DFT results

* BaPtSb [P-6m2], element: Pt: PBEsol, harmonic lowest Γ-point optical phonon frequency (PBEsol, negative if imaginary) 57 cm-1, highest zone-centre vibrational frequency in PBEsol neglecting LO–TO splitting 181 cm-1, PBEsol frequency of the softest cell-doubling mode (negative values denote imaginary modes) 36 cm-1, GGA-PBEsol frequency of the leading phonon instability (negative, 0 if absent) 0 cm-1, maximum lattice vibrational frequency at the PBEsol level 186 cm-1, average phonon frequency (PBEsol) 92 cm-1
* LaBe2Al [Cmmm]: PBEsol, harmonic lowest Γ-point optical phonon frequency (PBEsol, negative if imaginary) 73 cm-1, highest zone-centre vibrational frequency in PBEsol neglecting LO–TO splitting 707 cm-1, PBEsol frequency of the softest cell-doubling mode (negative values denote imaginary modes) -40 cm-1, GGA-PBEsol frequency of the leading phonon instability (negative, 0 if absent) -40 cm-1, maximum lattice vibrational frequency at the PBEsol level 708 cm-1
* HfPdAu2 [Pmn21], element: Au: PBEsol, harmonic lowest Γ-point optical phonon frequency (PBEsol, negative if imaginary) 61 cm-1, highest zone-centre vibrational frequency in PBEsol neglecting LO–TO splitting 174 cm-1, PBEsol frequency of the softest cell-doubling mode (negative values denote imaginary modes) 43 cm-1, GGA-PBEsol frequency of the leading phonon instability (negative, 0 if absent) 0 cm-1, maximum lattice vibrational frequency at the PBEsol level 178 cm-1, average phonon frequency (PBEsol) 115 cm-1
* rock-salt zirconium monoarsenide: PBEsol, harmonic lowest Γ-point optical phonon frequency (PBEsol, negative if imaginary) 241 cm-1, highest zone-centre vibrational frequency in PBEsol neglecting LO–TO splitting 241 cm-1, PBEsol frequency of the softest cell-doubling mode (negative values denote imaginary modes) 68 cm-1, GGA-PBEsol frequency of the leading phonon instability (negative, 0 if absent) 0 cm-1, maximum lattice vibrational frequency at the PBEsol level 248 cm-1, average phonon frequency (PBEsol) 163 cm-1
* Ru2AlSb [Fm-3m], element: Sb: PBEsol, harmonic lowest Γ-point optical phonon frequency (PBEsol, negative if imaginary) 189 cm-1, highest zone-centre vibrational frequency in PBEsol neglecting LO–TO splitting 270 cm-1, PBEsol frequency of the softest cell-doubling mode (negative values denote imaginary modes) 120 cm-1, GGA-PBEsol frequency of the leading phonon instability (negative, 0 if absent) 0 cm-1, maximum lattice vibrational frequency at the PBEsol level 336 cm-1, average phonon frequency (PBEsol) 196 cm-1
* CsLaF4 [P4/mmm]: PBEsol, harmonic lowest Γ-point optical phonon frequency (PBEsol, negative if imaginary) 67 cm-1, highest zone-centre vibrational frequency in PBEsol neglecting LO–TO splitting 367 cm-1, PBEsol frequency of the softest cell-doubling mode (negative values denote imaginary modes) 37 cm-1, GGA-PBEsol frequency of the leading phonon instability (negative, 0 if absent) 0 cm-1, maximum lattice vibrational frequency at the PBEsol level 409 cm-1, average phonon frequency (PBEsol) 190 cm-1
* PdAu4 [I4/m], element: Au: PBEsol, harmonic lowest Γ-point optical phonon frequency (PBEsol, negative if imaginary) 84 cm-1, highest zone-centre vibrational frequency in PBEsol neglecting LO–TO splitting 157 cm-1, PBEsol frequency of the softest cell-doubling mode (negative values denote imaginary modes) 49 cm-1, GGA-PBEsol frequency of the leading phonon instability (negative, 0 if absent) 0 cm-1, maximum lattice vibrational frequency at the PBEsol level 173 cm-1, average phonon frequency (PBEsol) 105 cm-1
* Ca2YN2 [P-3m1]: PBEsol, harmonic lowest Γ-point optical phonon frequency (PBEsol, negative if imaginary) 127 cm-1, highest zone-centre vibrational frequency in PBEsol neglecting LO–TO splitting 533 cm-1, PBEsol frequency of the softest cell-doubling mode (negative values denote imaginary modes) 14 cm-1, GGA-PBEsol frequency of the leading phonon instability (negative, 0 if absent) 0 cm-1, maximum lattice vibrational frequency at the PBEsol level 533 cm-1, average phonon frequency (PBEsol) 263 cm-1
* Ti2O3(CNO)2 [P-1]: PBEsol, harmonic lowest Γ-point optical phonon frequency (PBEsol, negative if imaginary) 92 cm-1, highest zone-centre vibrational frequency in PBEsol neglecting LO–TO splitting 2229 cm-1, PBEsol frequency of the softest cell-doubling mode (negative values denote imaginary modes) 7 cm-1, GGA-PBEsol frequency of the leading phonon instability (negative, 0 if absent) 0 cm-1, maximum lattice vibrational frequency at the PBEsol level 2248 cm-1, average phonon frequency (PBEsol) 483 cm-1
* BiNbS2 [P63/mmc], at: M: PBEsol, harmonic lowest Γ-point optical phonon frequency (PBEsol, negative if imaginary) 15 cm-1, highest zone-centre vibrational frequency in PBEsol neglecting LO–TO splitting 417 cm-1, PBEsol frequency of the softest cell-doubling mode (negative values denote imaginary modes) 7 cm-1, GGA-PBEsol frequency of the leading phonon instability (negative, 0 if absent) 0 cm-1, maximum lattice vibrational frequency at the PBEsol level 417 cm-1, average phonon frequency (PBEsol) 217 cm-1
* BaAg2S2 [P-3m1], element: Ag: PBEsol, harmonic lowest Γ-point optical phonon frequency (PBEsol, negative if imaginary) 54 cm-1, highest zone-centre vibrational frequency in PBEsol neglecting LO–TO splitting 258 cm-1, PBEsol frequency of the softest cell-doubling mode (negative values denote imaginary modes) 20 cm-1, GGA-PBEsol frequency of the leading phonon instability (negative, 0 if absent) 0 cm-1, maximum lattice vibrational frequency at the PBEsol level 267 cm-1, average phonon frequency (PBEsol) 130 cm-1
* BeCo2O4 [Fd-3m]: PBEsol, harmonic lowest Γ-point optical phonon frequency (PBEsol, negative if imaginary) 254 cm-1, highest zone-centre vibrational frequency in PBEsol neglecting LO–TO splitting 689 cm-1, PBEsol frequency of the softest cell-doubling mode (negative values denote imaginary modes) 153 cm-1, GGA-PBEsol frequency of the leading phonon instability (negative, 0 if absent) 0 cm-1, maximum lattice vibrational frequency at the PBEsol level 727 cm-1, average phonon frequency (PBEsol) 483 cm-1
* LaIr3Al2 [P6/mmm]: PBEsol, harmonic lowest Γ-point optical phonon frequency (PBEsol, negative if imaginary) 29 cm-1, highest zone-centre vibrational frequency in PBEsol neglecting LO–TO splitting 420 cm-1, PBEsol frequency of the softest cell-doubling mode (negative values denote imaginary modes) -15 cm-1, GGA-PBEsol frequency of the leading phonon instability (negative, 0 if absent) -15 cm-1, maximum lattice vibrational frequency at the PBEsol level 430 cm-1
* Li2ZnF4 [C2/m]: PBEsol, harmonic lowest Γ-point optical phonon frequency (PBEsol, negative if imaginary) 59 cm-1, highest zone-centre vibrational frequency in PBEsol neglecting LO–TO splitting 549 cm-1, PBEsol frequency of the softest cell-doubling mode (negative values denote imaginary modes) 51 cm-1, GGA-PBEsol frequency of the leading phonon instability (negative, 0 if absent) 0 cm-1, maximum lattice vibrational frequency at the PBEsol level 639 cm-1, average phonon frequency (PBEsol) 293 cm-1
* ThNiSn [F-43m], element: Sn: PBEsol, harmonic lowest Γ-point optical phonon frequency (PBEsol, negative if imaginary) 148 cm-1, highest zone-centre vibrational frequency in PBEsol neglecting LO–TO splitting 155 cm-1, PBEsol frequency of the softest cell-doubling mode (negative values denote imaginary modes) 65 cm-1, GGA-PBEsol frequency of the leading phonon instability (negative, 0 if absent) 0 cm-1, maximum lattice vibrational frequency at the PBEsol level 165 cm-1, average phonon frequency (PBEsol) 124 cm-1
* Na2AuP [Cmcm]: PBEsol, harmonic lowest Γ-point optical phonon frequency (PBEsol, negative if imaginary) 54 cm-1, highest zone-centre vibrational frequency in PBEsol neglecting LO–TO splitting 346 cm-1, PBEsol frequency of the softest cell-doubling mode (negative values denote imaginary modes) 33 cm-1, GGA-PBEsol frequency of the leading phonon instability (negative, 0 if absent) 0 cm-1, maximum lattice vibrational frequency at the PBEsol level 346 cm-1, average phonon frequency (PBEsol) 149 cm-1
* PrPd2Sn [Fm-3m]: PBEsol, harmonic lowest Γ-point optical phonon frequency (PBEsol, negative if imaginary) 43 cm-1, highest zone-centre vibrational frequency in PBEsol neglecting LO–TO splitting 150 cm-1, PBEsol frequency of the softest cell-doubling mode (negative values denote imaginary modes) -24 cm-1, largest imaginary phonon frequency (PBEsol, given as negative, 0 if none) -34 cm-1, maximum lattice vibrational frequency at the PBEsol level 158 cm-1
* CsMoN2 [Fd-3m], element: Cs: PBEsol, harmonic lowest Γ-point optical phonon frequency (PBEsol, negative if imaginary) 40 cm-1, highest zone-centre vibrational frequency in PBEsol neglecting LO–TO splitting 1002 cm-1, PBEsol frequency of the softest cell-doubling mode (negative values denote imaginary modes) -46 cm-1, GGA-PBEsol frequency of the leading phonon instability (negative, 0 if absent) -46 cm-1, maximum lattice vibrational frequency at the PBEsol level 1002 cm-1
* Li5NiCuSi2 [P3m1]: PBEsol, harmonic lowest Γ-point optical phonon frequency (PBEsol, negative if imaginary) 92 cm-1, highest zone-centre vibrational frequency in PBEsol neglecting LO–TO splitting 482 cm-1, PBEsol frequency of the softest cell-doubling mode (negative values denote imaginary modes) 55 cm-1, GGA-PBEsol frequency of the leading phonon instability (negative, 0 if absent) 0 cm-1, maximum lattice vibrational frequency at the PBEsol level 496 cm-1, average phonon frequency (PBEsol) 288 cm-1
* PdCuSn2 [P-3m1]: PBEsol, harmonic lowest Γ-point optical phonon frequency (PBEsol, negative if imaginary) 119 cm-1, highest zone-centre vibrational frequency in PBEsol neglecting LO–TO splitting 223 cm-1, PBEsol frequency of the softest cell-doubling mode (negative values denote imaginary modes) 45 cm-1, GGA-PBEsol frequency of the leading phonon instability (negative, 0 if absent) 0 cm-1, maximum lattice vibrational frequency at the PBEsol level 234 cm-1, average phonon frequency (PBEsol) 128 cm-1
* half-Heusler LiMgSb, element: Sb: PBEsol, harmonic lowest Γ-point optical phonon frequency (PBEsol, negative if imaginary) 218 cm-1, highest zone-centre vibrational frequency in PBEsol neglecting LO–TO splitting 277 cm-1, PBEsol frequency of the softest cell-doubling mode (negative values denote imaginary modes) 55 cm-1, GGA-PBEsol frequency of the leading phonon instability (negative, 0 if absent) 0 cm-1, maximum lattice vibrational frequency at the PBEsol level 348 cm-1, average phonon frequency (PBEsol) 193 cm-1
* layered lithium cobalt oxide, element: Li: PBEsol, harmonic lowest Γ-point optical phonon frequency (PBEsol, negative if imaginary) 240 cm-1, highest zone-centre vibrational frequency in PBEsol neglecting LO–TO splitting 585 cm-1, PBEsol frequency of the softest cell-doubling mode (negative values denote imaginary modes) 84 cm-1, GGA-PBEsol frequency of the leading phonon instability (negative, 0 if absent) 0 cm-1, maximum lattice vibrational frequency at the PBEsol level 624 cm-1, average phonon frequency (PBEsol) 410 cm-1; vs experiment: highest zone-centre phonon = 594 cm⁻¹ (powder, Raman mapping)
* Cu2NiMnO6 [R3]: PBEsol, harmonic lowest Γ-point optical phonon frequency (PBEsol, negative if imaginary) 186 cm-1, highest zone-centre vibrational frequency in PBEsol neglecting LO–TO splitting 591 cm-1, PBEsol frequency of the softest cell-doubling mode (negative values denote imaginary modes) 121 cm-1, GGA-PBEsol frequency of the leading phonon instability (negative, 0 if absent) 0 cm-1, maximum lattice vibrational frequency at the PBEsol level 592 cm-1, average phonon frequency (PBEsol) 352 cm-1
* Hf2ZrTiH4 [Cmmm], element: H: PBEsol, harmonic lowest Γ-point optical phonon frequency (PBEsol, negative if imaginary) 89 cm-1, highest zone-centre vibrational frequency in PBEsol neglecting LO–TO splitting 1385 cm-1, PBEsol frequency of the softest cell-doubling mode (negative values denote imaginary modes) 48 cm-1, GGA-PBEsol frequency of the leading phonon instability (negative, 0 if absent) 0 cm-1, maximum lattice vibrational frequency at the PBEsol level 1391 cm-1, average phonon frequency (PBEsol) 715 cm-1
* YCuSn [P63mc]: PBEsol, harmonic lowest Γ-point optical phonon frequency (PBEsol, negative if imaginary) 103 cm-1, highest zone-centre vibrational frequency in PBEsol neglecting LO–TO splitting 196 cm-1, PBEsol frequency of the softest cell-doubling mode (negative values denote imaginary modes) 67 cm-1, GGA-PBEsol frequency of the leading phonon instability (negative, 0 if absent) 0 cm-1, maximum lattice vibrational frequency at the PBEsol level 206 cm-1, average phonon frequency (PBEsol) 137 cm-1
* sodium azide [I4/mcm], element: Na: PBEsol, harmonic lowest Γ-point optical phonon frequency (PBEsol, negative if imaginary) 114 cm-1, highest zone-centre vibrational frequency in PBEsol neglecting LO–TO splitting 2115 cm-1, PBEsol frequency of the softest cell-doubling mode (negative values denote imaginary modes) 77 cm-1, GGA-PBEsol frequency of the leading phonon instability (negative, 0 if absent) 0 cm-1, maximum lattice vibrational frequency at the PBEsol level 2178 cm-1, average phonon frequency (PBEsol) 503 cm-1
* Ba2Y5Mg6 [I4/mmm], element: Ba: PBEsol, harmonic lowest Γ-point optical phonon frequency (PBEsol, negative if imaginary) 27 cm-1, highest zone-centre vibrational frequency in PBEsol neglecting LO–TO splitting 224 cm-1, PBEsol frequency of the softest cell-doubling mode (negative values denote imaginary modes) 12 cm-1, GGA-PBEsol frequency of the leading phonon instability (negative, 0 if absent) 0 cm-1, maximum lattice vibrational frequency at the PBEsol level 224 cm-1, average phonon frequency (PBEsol) 133 cm-1
* TaAu2 [I4/mmm], element: Au: PBEsol, harmonic lowest Γ-point optical phonon frequency (PBEsol, negative if imaginary) 85 cm-1, highest zone-centre vibrational frequency in PBEsol neglecting LO–TO splitting 160 cm-1, PBEsol frequency of the softest cell-doubling mode (negative values denote imaginary modes) 44 cm-1, GGA-PBEsol frequency of the leading phonon instability (negative, 0 if absent) 0 cm-1, maximum lattice vibrational frequency at the PBEsol level 173 cm-1, average phonon frequency (PBEsol) 109 cm-1
* tantalum dihydride [Fm-3m], element: H: PBEsol, harmonic lowest Γ-point optical phonon frequency (PBEsol, negative if imaginary) 1120 cm-1, highest zone-centre vibrational frequency in PBEsol neglecting LO–TO splitting 1318 cm-1, PBEsol frequency of the softest cell-doubling mode (negative values denote imaginary modes) 93 cm-1, GGA-PBEsol frequency of the leading phonon instability (negative, 0 if absent) 0 cm-1, maximum lattice vibrational frequency at the PBEsol level 1434 cm-1, average phonon frequency (PBEsol) 890 cm-1
* RuRhSb2 [P21/c], element: Sb: PBEsol, harmonic lowest Γ-point optical phonon frequency (PBEsol, negative if imaginary) 76 cm-1, highest zone-centre vibrational frequency in PBEsol neglecting LO–TO splitting 248 cm-1, PBEsol frequency of the softest cell-doubling mode (negative values denote imaginary modes) 57 cm-1, GGA-PBEsol frequency of the leading phonon instability (negative, 0 if absent) 0 cm-1, maximum lattice vibrational frequency at the PBEsol level 257 cm-1, average phonon frequency (PBEsol) 161 cm-1
* LiTlO2 [I41/amd], element: Li: PBEsol, harmonic lowest Γ-point optical phonon frequency (PBEsol, negative if imaginary) 37 cm-1, highest zone-centre vibrational frequency in PBEsol neglecting LO–TO splitting 443 cm-1, PBEsol frequency of the softest cell-doubling mode (negative values denote imaginary modes) -17 cm-1, maximum lattice vibrational frequency at the PBEsol level 526 cm-1
* KGa2 [Imma]: PBEsol, harmonic lowest Γ-point optical phonon frequency (PBEsol, negative if imaginary) 62 cm-1, highest zone-centre vibrational frequency in PBEsol neglecting LO–TO splitting 171 cm-1, PBEsol frequency of the softest cell-doubling mode (negative values denote imaginary modes) 36 cm-1, GGA-PBEsol frequency of the leading phonon instability (negative, 0 if absent) 0 cm-1, maximum lattice vibrational frequency at the PBEsol level 183 cm-1, average phonon frequency (PBEsol) 114 cm-1